Task: estimate the DFT (r2SCAN) result for LaYPd2Si6 [P4mm].
Answer: volume 17.8 Å³ per atom

Task: estimate the r²SCAN+rVV10 result for GaIrW [F-43m].
Answer: volume 17.0 Å³ per atom

Q: What does r²SCAN+rVV10 give for CrLaSrS$_{4}$ [I4mm]?
A: The volume is 22.2 Å³ per atom.

Q: What does DFT (r2SCAN) give for Cs2PoSeS [Cc]?
A: The volume is 38.5 Å³ per atom.

Q: What does DFT (r2SCAN) give for LaYAu4Tl2 [R-3m]?
A: The volume is 23.0 Å³ per atom.

Q: What does optB86b-vdW give for Ta$_{3}$SbS$_{4}$Cl$_{2}$ [C2/m]?
A: The volume is 20.6 Å³ per atom.

When NaS (R-3m) is measured, the volume is 26.23 Å³/atom (diffraction).
Q: What does DFT (r2SCAN) give for NaS [Pmm2]?
A: The volume is 27.1 Å³ per atom.

Q: What does r²SCAN+U give for FeNaK$_{2}$F$_{6}$ [Fm-3m]?
A: The volume is 14.3 Å³ per atom.

Q: What does r²SCAN+D4 give for LiOCN [R3m]?
A: The volume is 10.6 Å³ per atom.

Task: estimate the r²SCAN+rVV10 result for SnMgLi$_{2}$Te$_{4}$ [Pc].
Answer: volume 32.5 Å³ per atom

Q: What does DFT (r2SCAN) give for CdNa$_{7}$BC$_{57}$ [P1]?
A: The volume is 11.2 Å³ per atom.

Q: What does r²SCAN+rVV10 give for Cu$_{4}$Na$_{3}$Se$_{4}$ [C2/m]?
A: The volume is 19.2 Å³ per atom.